(0001)-oriented hcp cobalt metal surface, 15.8 Å film; MACE-MPA-0 (machine-learned potential); specific surface energy: 2.27 J m⁻² [expt.: Co (β (HCP), P63/mmc): mean surface energy 2.1 J/m²]
ZnCdMg₂S₄ (Pm); PBEsol; unit-cell edge length a: 6.874 angstrom; lattice constant b: 3.968 angstrom; cell parameter along the c axis: 6.913 angstrom
(100)-oriented anti-rutile dititanium nitride surface, 7.4 Å film; PBE; work function Φ: 3.27 eV
(100)-oriented alpha-LiSiNO surface, 5.2 Å film; PBEsol; ionization energy: 5.91 eV
AgAl3 (C2/m), (010) surface, 8.9 Å film; PBE+D3(BJ); density of electronic states g(E) within roughly 0.2 eV on either side of the Fermi level: 0.320 states/eV per atom
PbZn₃LaSi (P6₃/mmc); PBEsol (remark: doubtful: the cell and its end members may not have kept one structure); enthalpy of mixing ΔH_mix from the P6/mmm end members LaZn₃Si₂ and LaZn₃Pb₂: 71.66 meV per atom
MoCrN₂ (P6₃/mmc); PBE (remark: doubtful); mean atomic volume: 9.1 Å³ per atom
Ti2AlN (P63/mmc), Zn substituting for Al, 1 in 8; PET-OMAD-S (machine-learned potential); ΔE_sub: 0.56 eV
TiMo3Fe8 (P3m1); PBE; density of electronic states g(E) within roughly 0.4 eV on either side of the Fermi level: 1.396 states/eV per atom
Pt3NiSi4 (P21/m), (010) surface, 5.3 Å film; r2SCAN; density of electronic states g(E) within roughly 0.2 eV on either side of the Fermi level: 0.423 states/eV per atom
(001)-oriented MoTa₂Si₆ surface (C222), 13.1 Å film; PBE (remark: doubtful: it includes the strain energy of another functional's geometry); specific surface energy: 2.29 J m⁻²
HfSSe (P3̄m1), neutral point defect v_Se, 24-atom cell; r2SCAN (remark: doubtful: the moment doesn't fit the electron count, so bands are partly filled on this k-mesh); net μ_spin per cell: 1.55 Bohr magnetons; largest atomic spin magnetic moment: 0.204 Bohr magnetons
theta-Al2O3 (C2/m); rigid-ion Morse (force field); mean atomic volume: 8.9 Å³ per atom [expt.: volume 9.37 Å³/atom (diffraction)]
CrTi₃N₄ (Pm3̄m); PBE (remark: doubtful: it includes the strain energy of another functional's geometry); heat of formation: -1.62 eV/atom
Zn₄Sr₃Ba₅S₁₂ (Pm); PET-MAD-S 1.6+D3(BJ) (machine-learned potential); Hill-averaged shear modulus G_H: 29.54 GPa; E_VRH: 73.91 GPa; maximum zone-centre phonon frequency ω_max of the modelled cell: 334.5 cm^-1; enthalpy of mixing ΔH_mix from the Pnma end members Sr₂ZnS₃ and Ba₂ZnS₃: 2.191 meV per atom; VRH Poisson's ratio: 0.251; longitudinal sound velocity v_l (polycrystalline): 4.497 km/s
Mo2AlC MAX phase (P63/mmc), neutral N interstitial, 32-atom cell; revTPSS; density of electronic states g(E) within roughly 0.4 eV on either side of the Fermi level: 0.543 states/eV per atom